- CdCr2TiO6 (R3): SevenNet-0 (machine-learned potential) bulk modulus 162 GPa
- YLuTa2O8 (I-4): DFT-HSE06 formation energy from the elements -3.40 eV per atom
- Cu5In2 (Cccm): DFT-PBEsol lowest optical-branch frequency at the BZ center (negative for an imaginary mode) 43.79 1/cm
- Ag3Mn3VSe8 (R-3m): DFT-r2SCAN volume per atom 20.9 Å3/atom
- SnSi2O6 (C222), +2.4% biaxial strain in the (001) plane, other dimensions held: DFT-r2SCAN computed minimum direct band gap 3.836 eV
- Mg2TiPb (P4/mmm): MACE-MPA-0 (machine-learned potential) (remark: without LO-TO splitting) ω_max(Γ) 250 1/cm
- Co5Al3 (P3m1): HISS computed band gap 0.00 eV
- Ni5AlSe2 (I4/mmm): vdW-DF-cx (remark: doubtful: it includes the strain energy of another functional's geometry) formation energy from the elements -0.35 eV per atom
- ramsdellite-type titanium dioxide: DFT-HSE06 volume per atom 11.4 Å3/atom [measured: volume = 11.43 Å³/atom (diffraction)]
- TaCo2B4 (Immm): DFT-PBEsol lowest optical-branch frequency at the BZ center (negative for an imaginary mode) 172.1 1/cm
- Co3CuSe4S4 (C2/m), +3% shear strain between [010] and [100]: DFT-HSE06 DOS near EF (about ±0.4 eV) 0.226 states/eV per atom, strain energy 1.514 meV per atom, shearing stress (τ) 0.956 GPa
- CsNaTa2O6 (Amm2): vdW-DF-C09 (remark: doubtful) reciprocal of the direction-averaged inverse hole effective mass 1.652 m_e
- CoRu2Ni (P4/mmm): DFT-PBEsol volume per atom 11.8 Å3/atom
- Na2Ba2UO2S4 (P-1), +4.5% biaxial strain in the (001) plane: DFT-PBEsol lowest optical-branch frequency at the BZ center (negative for an imaginary mode) 75.37 1/cm, mean electronic dielectric constant ε∞ 5.056, n_avg (long-wavelength limit, mean over directions) 2.248
- Pt2Pb5 (R-3m), on the lattice of Pt2Sn5: HISS+SOC computed band gap 0.00 eV
- zinc-blende ZnSe (F-43m), +3.6% shear strain between [110] and [001]: DFT-HSE06 average nearest-neighbor distance 2.454 Å, shortest Zn–X distance (X in the first shell) 2.454 Å, distance from Zn to its farthest first-shell neighbor 2.483 Å